| Compound | Symmetry | System | experimental value | Method | Mean atomic volume [A^3/atom] |
|---|---|---|---|---|---|
| NbO2 | Pa-3 | - | NbO2 (I41/a): volume 11.72 Å³/atom (diffraction) | MACE-MPA-0 (machine-learned potential) | 11.2 |
| Be5Hf | P6/mmm | - | - | DFT-LDA | 9.7 |
| Pb3SO4I2 | Amm2, #38 | - | - | DFT (PBEsol) | 21.0 |
| Cs2Cd2SPo2 | C2/m, #12 | uniaxial [001] strain of +3% | - | DFT (PBEsol) | 38.5 |
| RbLi2Bi | R3m, #160 | - | - | DFT (PBEsol) | 33.3 |
| Ta4Nb3 | P6/mmm, #191 | (0001) plane strained biaxially by -1.2% | - | r²SCAN-L | 18.3 |
| strontium tellurate (SrTeO4) | R-3m, #166 | - | SrTeO4 (Pbcn): volume 15.40 Å³/atom (295 K, diffraction) | MACE-MPA-0 (machine-learned potential) | 13.5 |
| SrMgSi4 | P6/mmm, #191 | - | - | r²SCAN+SOC | 19.6 |
| strontium zinc oxide (SrZnO2) | Cmcm, #63 | - | SrZnO2 (Pnma): volume 13.90 Å³/atom (diffraction) | MACE-MPA-0 (machine-learned potential) | 14.3 |
| Sc6In2O | Fm-3m, #225 | - | - | PET-OMAD-S (machine-learned potential) | 19.4 |
| CsK2Bi | Immm, #71 | - | - | PET-MAD-S 1.6 (machine-learned potential) | 41.6 |
| K2SnSTe2 | P3m1, #156 | - | - | HSE06 hybrid DFT | 32.7 |